Simulation summary

coesite (SiO₂) | BEEF-vdW | calculated minimum direct band gap 6.207 eV [lab value: SiO2 (P42/mnm): optical gap 8.75 eV (single crystal, 290 K, optical absorption threshold)]
rock-salt GaN in Fm-3m, ε_biax = -0.75% in the (110) plane | DD-RSH-CAM | calculated minimum direct band gap 4.410 eV [lab value: unstrained GaN (wurtzite, P63mc): band gap 3.4 eV (optical)]
WMo3SSe7 in Pm | vdW-DF2 | calculated minimum direct band gap 1.150 eV
C₇H₁₀Se₅ in P1 | r2SCAN+rVV10 | calculated minimum direct band gap 1.706 eV
HfZr₃S₄Se₄ in P3m1 | HSE06+D3(BJ) | calculated minimum direct band gap 1.440 eV
C7H3ClN2O2 in P-1, +2.25% biaxial strain in the (001) plane, other dimensions held | DD-RSH-CAM | calculated minimum direct band gap 5.937 eV
CIN in R3m | MN15-L | calculated minimum direct band gap 5.074 eV
Pb₂SnHg₂S₅ in R3m | AM05 (remark: doubtful: the gap is so narrow that the bands may be crossed or inverted) | calculated minimum direct band gap 0.535 eV
Al5GaN5As in P1 | DFT (PBEsol) | calculated minimum direct band gap 0.936 eV
ordered In₀.₇₅Al₀.₂₅P in Cm | SCAN | calculated minimum direct band gap 1.549 eV [lab value: In0.75Al0.25P (alloy, P63mc): band gap 2.05 eV (nanostructure, 300 K, cathodoluminescence)]
ordered CdS₀.₅Se₀.₅ in Pmmn | HSE06 hybrid DFT | calculated minimum direct band gap 0.795 eV
C₅H₅Cl₃Zr in P2₁/m, under 1.5 GPa | DFT-LDA | calculated minimum direct band gap 3.385 eV
La2YScO6 in P21/c | HSE06 hybrid DFT | calculated minimum direct band gap 6.204 eV
Y₂CuAgO₄ in P-6m2 | GW (G0W0@PBE) | calculated minimum direct band gap 3.586 eV
CoOBr in Pmmn | HSE06 hybrid DFT | calculated minimum direct band gap 2.353 eV
Bi₃SbTe₆ in R3m, constrained to the Bi₃AsTe₆ lattice | r2SCAN+rVV10 | calculated minimum direct band gap 0.495 eV